Calculated properties

Compound, Symmetry, Case, Method, Remark, Result, lab value
CrCo7, P-6m2, -, MACE-MPA-0 (machine-learned potential), without LO-TO splitting, highest phonon wavenumber at q = 0 (without LO–TO splitting) 244 1/cm, -
Pb2MnMoO6, I4/m, -, DFT-PBEsol, -, average volume per atom 12 Å³ per atom, -
Cs2PuO2Br4, #12, -, PBEsol+SOC, -, magnetic moment 0.2 μB/atom, -
La2PbHfO6, #146, using the La2PbTiO6 cell parameters, DFT-r2SCAN, -, calculated lowest direct bandgap 3.565 eV, -
W3MoSe4Te4, #8, +1% uniaxial deformation along [100], r2SCAN+D3(BJ), -, cell length a 28.57 angstrom; b lattice parameter 3.415 angstrom; unit cell dimension c 5.903 angstrom; calculated density 8.694 g/cc; mean nearest-neighbour (NN) spacing 2.593 angstrom; minimum first-shell distance around Mo 2.538 angstrom, -
AgGaSO, #7, "P1 ordering, 50% unlike pairs", evGW@r2SCAN, -, onset of the high-absorption region (α ≥ 10/μm) 3.550 eV; 589 nm reflectivity 16.72 %; n at 589 nm 2.383; n at 193 nm 2.529; extinction coefficient k at 193 nm 1.061, -
Co4Rh, #87, -, vdW-DF2, -, magnetic moment 1.5 μB/atom, -
Ba5Hf4O13, #139, +2% uniaxial deformation along [001], DFT-r2SCAN, -, average volume per atom 15 Å³ per atom, -
Pb2TiO4, #139, pressurized to 12 GPa, DFT-HSE06, -, calculated band gap 2.2 eV, -
Cr8Ru, #139, (001) plane strained biaxially by +3%, DFT-r2SCAN, -, "near-Fermi-level density of states (DOS, window half-width ≈ 0.2 eV) 0.932 states/eV per atom; energy difference ΔE with respect to the unstrained lattice 35.52 meV atom⁻¹; average in-plane normal stress (+ tensile, − compressive) 15.42 GPa", -
CuAl2O4, #111, -, DFT-PBEsol, -, bulk elastic modulus 115 GPa, -
KAgC2N2, #166, -, DFT-r2SCAN, -, me* 0.80 m₀, -
CoNiSn, #216, -, DFT-PBEsol, not the ground state, C12 119.3 GPa; C44 26.83 GPa; maximum site-projected spin moment 1.287 μB; ν (Hill average) 0.409; longitudinal sound velocity vl (polycrystalline) 4.481 km/s; S-wave velocity of the polycrystalline material 1.757 km/s, -
NdRh6Ge4, #187, -, DFT-r2SCAN, -, "near-Fermi-level density of states (DOS, window half-width ≈ 0.4 eV) 0.399 states/eV per atom", -
Cs2YScSe4, #164, using the Cs2YScS4 cell parameters, DFT-PBEsol, -, calculated band gap 1.2 eV, -
Ge9Si, I-4, -, PET-OMAD-S (machine-learned potential), -, minimum optical phonon frequency ω_min at the Γ point (imaginary modes negative) 91.10 1/cm, -
CO2, #136, pressurized to 2 GPa, LAK, -, onset of the high-absorption region (α ≥ 10/μm) 8.639 eV; 589 nm reflectivity 4.936 %; n at 589 nm 1.571; extinction coefficient k at 589 nm 0.000; n at 193 nm 1.784; extinction coefficient k at 193 nm 0.000, "CO2 (cubic) at ambient pressure: refractive index 1.4 (at 589 nm, solid CO2)"
He, #229, pressurized to 2 GPa, HSE06+D3, -, average volume per atom 10 Å³ per atom, -
Ti5W, #38, -, DFT-HSE06, -, calculated band gap 0.0 eV, -
SO2, #135, -, GAM, -, onset of the high-absorption region (α ≥ 10/μm) 4.669 eV; 589 nm reflectivity 10.71 %; n at 589 nm 1.973; extinction coefficient k at 589 nm 0.000; n at 193 nm 2.105; extinction coefficient k at 193 nm 0.965, "SO2 (Aea2): refractive index 1.48 (film, at 670 nm, 85 K, two-angle laser interferometry)"
Cd5ZnSSe5, #156, -, DFT-r2SCAN, -, average volume per atom 27 Å³ per atom, -
CS2, Pnma, -, TASK, -, hole effective mass (harmonic mean over directions) 2.541 m₀, -
C22H12O4, #2, -, HSE06+D3(BJ), -, me* 2.52 m₀, -
Cu3BS4, I-42m, -, DFT-r2SCAN, -, ΔEf -0.4 eV/atom, -
Fe8Al3, #166, FM, MS2, -, "near-Fermi-level density of states (DOS, window half-width ≈ 0.4 eV) 0.724 states/eV per atom; spin polarisation in the vicinity of the Fermi level -30.29 %; maximum site-projected spin moment 2.326 μB", -
C5H5Cl3GaN, #14, -, r2SCAN+D3(BJ), -, bulk elastic modulus 10 GPa, -
Y3Sc3Al2N8, #160, +0.75% uniaxial deformation along [1-100], DFT-HSE06, -, calculated lowest direct bandgap 1.846 eV; energy difference ΔE with respect to the unstrained lattice 0.569 meV atom⁻¹; uniaxial stress σ (positive in tension) 2.056 GPa, -
CdIn4Se7, #15, -, DFT-r2SCAN, -, ΔEf -0.6 eV/atom, -
cubic perovskite TlNiF3, -, (110) plane strained biaxially by +2%, DFT-PBEsol, -, average volume per atom 14 Å³ per atom, -
Al2GaN2As, #107, -, PET-OMAD-S (machine-learned potential), without LO-TO splitting, highest phonon wavenumber at q = 0 (without LO–TO splitting) 649 1/cm, -
LiInO2, #166, -, DFT-HSE06, -, ΔEf -1.7 eV/atom, -
CdHg3S4, Pc, -, Stillinger-Weber (force field), -, energy difference ΔE with respect to the I-42m ordered configuration 0.010 meV atom⁻¹, -